Computed values

| Compound | Space group | observed | Functional | Remark | Result |
|---|---|---|---|---|---|
| MnI2 | P-3m1 | ordered moment = 4.6 μB (CdI2 type, for Mn, helimagnetic phase) | r²SCANh | - | Mn spin moment 4.61 μ_B |
| wolframite-type InNbO₄ | - | - | SCAN | - | elastic stiffness constant C33 290 GPa; elastic stiffness constant C44 73.6 GPa; elastic stiffness constant C66 65.0 GPa |
| delafossite CoPdO2 | R-3m | bulk modulus = 224 GPa (3-layer polytype, powder, high-pressure XRD to 10 GPa) | PBEsol, Reuss's bound, as under hydrostatic pressure | - | K_0 226 GPa |
| YAB (YAl₃(BO₃)₄) | R32, #155 | - | HSE06+D3 | - | formation enthalpy -3.01 eV atom⁻¹ |
| B6 Gd1 | Pm-3m, #221 | Young's modulus = 209 GPa (polycrystal, 96.7% dense), C11 = 467 GPa (single crystal, 200 K, ultrasonic), C12 = 51 GPa (single crystal, 200 K, ultrasonic) | AM05 | - | orientation-averaged shear modulus G 95.9 GPa; Young's modulus (isotropic average) 243 GPa; effective isotropic Poisson ratio 0.266; elastic stiffness constant C11 477 GPa; elastic stiffness constant C12 21.3 GPa; elastic stiffness constant C13 21.3 GPa |
| Si3 V5 | I4/mcm, #140 | volume = 13.21 Å³/atom (diffraction) | LDA | - | mean atomic volume 12.4 Å³ per atom |
| downeyite (SeO₂) | - | formation enthalpy = -0.7787 eV/atom (tetragonal, 298.15 K) | PET-OMat (a learned potential that was trained on PBE), at its own relaxed structure and not DFT's | - | formation enthalpy -0.68 eV atom⁻¹ |
| 3R-ZrCl2 | R3m | ZrCl2 (phase not stated): formation enthalpy = -120 kcal/mol (single crystal, 298.15 K) | LDA | - | formation enthalpy -2.00 eV atom⁻¹ |
| Ag3 Ba4 Ge20 | Pm-3n, #223 | volume = 23.59 Å³/atom (diffraction) | revTPSS | - | mean atomic volume 23.5 Å³ per atom |
| Cs2AgBiBr6 | Fm-3m | - | vdW-DF3-opt2 | - | mean atomic volume 35.6 Å³ per atom |
| Ta₄AlC₃ MAX phase | - | - | revTPSS | - | formation enthalpy -0.59 eV atom⁻¹ |
| quartz-type GaAsO₄ | - | a = 4.986, c = 11.375 Å (173 K, diffraction) | r²SCAN+D4 | - | a-axis length 4.947 Å; unit cell dimension c 11.394 Å |
| NiPS3 | C2/m | - | r²SCANh | in its own antiferromagnetic order | magnetization M 0.00 μB per atom |
| Eu1 Ge1 Li2 S4 | I-42m, #121 | a = 6.545, c = 7.696 Å | r2SCAN | - | unit cell dimension c 7.672 Å |
| D022 VAl₃ | - | a = 3.78, c = 8.33 Å (D0_22) | HSE06+D3 | - | a-axis length 3.673 Å; unit cell dimension c 8.107 Å |
| S3 Zr1 | P2₁/m, #11 | - | r²SCAN+rVV10 | the highest of several in any direction | longitudinal-optical (LO) phonon frequency at the Brillouin zone center 537 cm^-1 |